DFT results

CaTe2O5 (P21/c) (on the r2SCAN+D4 structure) was studied in DFT-r2SCAN (remark: of the electrons alone, at long wavelengths), where its optical index n equals 1.90 and its linear birefringence equals 0.164.

Within DFT-r2SCAN, columbite-type nickel niobate is found to have a ΔEf of -2.56 eV per atom.

Li(H2SeO3)(HSeO3) (lithium trihydrogen selenite) (No. 7) was studied in r²SCAN0, where its ΔEf equals -1.09 eV per atom. As measured, Li(H2SeO3)(HSeO3) (Pc) has a formation enthalpy of -1371.7 kJ/mol (single crystal, 298.15 K, solution calorimetry).

Within rev-vdW-DF2, α-vanadium pentoxide (No. 59) is found to have a unit cell dimension a of 3.546 angstrom, a b-axis lattice constant of 11.617 angstrom and a c of 4.350 angstrom. In the lab, it shows a = 11.52 Å (oP14, on the paper's own axes).

α-quartz-type GaAsO4 (P3121) was studied in DFT-PBE, where its bulk modulus K equals 34 GPa.

calcite-type GaBO3 (R-3c) was studied in rev-vdW-DF2, where its unit cell dimension a equals 4.612 angstrom and its c equals 14.271 angstrom. In experiments on GaBO3 (R-3c), a = 4.566, c = 14.176 Å (100 K, diffraction).

Within DFT-PBEsol, In5RhCe (No. 123) is found to have a net spin moment of 0.11 μ_B/atom.

Within BLYP, FePS3 (iron phosphorus trisulfide) (No. 12) (remark: it relaxed far from the starting structure) is found to have a Fe spin magnetic moment ms of 3.31 μB. Measurements on it find an ordered moment of 4.52 μB (monoclinic layered, single crystal, for Fe, 2 K, single-crystal neutron diffraction).

Within revPBE+D3, titanite-type CaSi2O5 is found to have a single-crystal elastic constant C33 of 357 GPa, a single-crystal elastic constant C44 of 21.9 GPa and a single-crystal elastic constant C66 of 89.0 GPa.

Bi2O2Se (bismuth oxyselenide) (No. 139) was studied in DFT-r2SCAN, where its low-frequency dielectric constant equals 680.0. Experimentally, Bi2O2Se (I4/mmm) has a static permittivity of 510 (in the basal plane, oscillator fit to far-infrared reflectivity).

L12 FePd3 (Pm-3m) was studied in LAK, where its ΔEf equals -0.12 eV per atom. Experiment gives it a formation enthalpy of -63.99 kJ/mol (high-temperature direct synthesis calorimetry).

Within r²SCAN+D3, CsSnI3 (cesium tin iodide) (No. 62) (remark: it relaxed far from the starting structure) is found to have a volume per atom of 46.1 Å³/atom. In experiments on CsSnI3 (Pnma), the volume is 43.59 Å³/atom (300 K, diffraction).

BaV6O11 (P63/mmc) was studied in DFT-r2SCAN, where its crystal cohesive energy equals 6.17 eV per atom.

Within GLLB-SC, GaInO3 II (r²SCAN-relaxed geometry) is found to have a calculated VBM–CBM gap of 3.63 eV. When GaInO3 (β-Ga2O3 type, C2/m) is measured, the band gap is 3.3 eV (approximate).

Within PBE0, KV2O13I3 (No. 46) is found to have a calculated minimum direct energy gap of 3.66 eV.

Within BLYP, CdYb2S4 thiospinel is found to have a unit cell dimension a of 11.403 angstrom. Measurements on CdYb2S4 (Fd-3m) find a = 11.04 Å (spinel).